Computed values

DD-RSH-CAM predicts that CsSrCO3F (Amm2, #38) has a theoretical largest Eg near the Fermi energy of 8.894 eV and a theoretical HOMO-LUMO energy gap ΔEHL of 8.894 eV.
HSE predicts that CdO (P6_3/m, #176) has a theoretical direct band gap of 1.494 eV. As measured, CdO (Fm-3m) has a smallest direct gap of 2.3 eV (approximate).
r²SCAN predicts that a (10-10)-oriented surface of CoIn6Bi2 (P-62m, #189) (20.7 Å film) has a mean nearest-neighbor separation of 2.798 angstrom and a minimum nearest-neighbour distance of 2.637 angstrom.
r²SCAN predicts that a K-on-Ba substitution (KBa) in BaMg2Si2 (I4/mmm, #139) (1 in 5) has a DOS near EF (about ±0.4 eV) of 0.197 states/eV per atom.
optB88-vdW gives Ta (Fd-3m, #227) a cell volume per atom of 18.8 Å³ per atom. Measurements on Ta (P-421m) find a volume of 18.41 Å³/atom (diffraction).
r²SCAN gives a Bi-on-Sr substitution (BiSr) in rock salt SrO (1 in 16) a cell parameter a of 5.155 angstrom, an average distance from the dopant site to its 6 nearest neighbors of 2.486 angstrom and a lattice volume change on a per-atom basis of -0.837 %.
DD-r2SCANH gives neutral interstitial Nb (Nb_i) in AsNbO4 (P-1, #2) (36-atom cell) a theoretical HOMO-LUMO energy gap ΔEHL of 2.344 eV, a cell spin magnetic moment of 1 Bohr magnetons and a maximum site-projected spin moment of 0.601 Bohr magnetons.
PET-MAD-S 1.6 (machine-learned potential) predicts that neutral antisite In on the Ba sublattice (InBa) in BaZnIn3 (I4mm, #107) (25-atom cell, from the pure elements) has a formation energy of 3.10 eV.
HSE gives a neutral N-site vacancy (VN) in RbC2N2I3 (Pmmn, #59) (32-atom cell, from the pure elements) (remark: doubtful: it includes the strain energy of another functional's geometry) a formation energy of 3.95 eV.
GGA-PBEsol gives a (11-20)-oriented surface of Pt2PdNi3 (P3m1, #156) (4.0 Å film) an E_vac − EF of 4.97 eV.
GGA-PBEsol gives a neutral Ga-site vacancy (VGa) in GaAlSe3 (R3c, #161) (30-atom cell, from the pure elements) (remark: doubtful) a formation energy of 3.36 eV.
r²SCAN predicts that a (110)-oriented surface of Ta4Mo5 (I4/mmm, #139) (20.3 Å film) has an E_vac − EF of 4.70 eV.
r²SCAN gives KLaFe2O6 (P4/mmm, #123) (remark: doubtful) a spin polarization P close to the Fermi level of 11.31 %.
GGA-PBEsol predicts that a (10-10)-oriented surface of Sc2GeS (R-3m, #166) (5.4 Å film) has a surface energy γ of 1.67 J/m^2.
r²SCAN predicts that an O-on-C substitution (OC) (next to 6 W) in Ti2W3C2N3 (P3m1, #156) (1 in 8) has a ΔE_sub of 0.74 eV.
r²SCAN gives Cu8AgPd5In6Sn4 (Pm) a ΔHf of -0.05 eV/atom.
MS-PBEl gives a (110)-oriented surface of NbRh2Al3 (P4/mmm, #123) (6.2 Å film) an E_vac − EF of 4.41 eV.
LDA predicts that a (10-10) film of Zr3O (about 8 Å thick, with S for the outermost O) has a DOS near EF (about ±0.2 eV) of 0.741 states/eV per atom.
MACE-MPA-0 (machine-learned potential) gives a Pb-on-Fe substitution (PbFe) in FeSn2 (Fmmm, #69) (1 in 12) a ΔE_sub of 1.79 eV.
GGA-PBEsol gives a Sn-on-Al substitution (SnAl) (site 2 of 4) in Mo3Al8 (C2/m, #12) (1 in 24) a DOS near EF (about ±0.4 eV) of 0.232 states/eV per atom.
r²SCAN gives a Sn-on-Sc substitution (SnSc) (site 2 of 2) in Sc2S3 (Fddd, #70) (1 in 16) a ΔE_sub of 5.05 eV.
r2SCAN+SOC predicts that a Pb-on-Pt substitution (PbPt) in alpha-Pt2Si (1 in 16) has a DOS near EF (about ±0.4 eV) of 0.344 states/eV per atom.
HSE gives a Zr-on-Hf substitution (ZrHf) (10-fold site) in HfNiSi (R-3m, #166) (8.33% Zr) (remark: doubtful: the cells may differ in a second way, such as a distortion that only some of them made, so their differences needn't come from the stated change) a cell parameter a of 4.098 angstrom and a lattice constant c of 40.28 angstrom.
GGA-PBEsol predicts that a Hf-on-vanadium substitution (Hf_V) (6-fold site) in V7Ni6 (R-3m, #166) (1 in 28) has a ΔE_sub of 0.69 eV.
HSE gives the (110) surface of In2HfCl2Br4 (C2/m) (11.7 Å film) an E_vac − E_CBM of 3.33 eV.
vdW-DF2 gives a neutral Zn-site vacancy (VZn) (site 3 of 3) in La2AgZn4Ge3 (P-4m2, #115) (30-atom cell) a DOS near EF (about ±0.4 eV) of 0.391 states/eV per atom.
MACE-MPA-0 (machine-learned potential) gives FeIr2Rh (Pmm2) (remark: not the ground state) a ΔHf of -0.03 eV/atom.
r²SCAN predicts that HfZr3Cr2Mn6 (R3m) (remark: doubtful) has a net magnetization of 0.53 μ_B/atom.
r²SCAN predicts that an Al-on-Sn substitution (AlSn) in AuSnAs (P3m1, #156) (1 in 9) (remark: doubtful) has a ΔE_sub of -0.27 eV.
PET-OMat-S (machine-learned potential) gives a neutral Sc-on-Ir antisite in B2 ScIr (Pm-3m) (32-atom cell, Ir-rich) a formation energy of 4.26 eV.
HSE gives a slab cut parallel to the (0001) plane of HfTa2Nb2 (about 10 Å thick (on the ordered crystal's own axes), with Ti for the outermost Ta) a net magnetization of 0.57 μ_B/atom.
AM05 predicts that HfInSe2 (R3m) has a DOS near EF (about ±0.4 eV) of 0.397 states/eV per atom.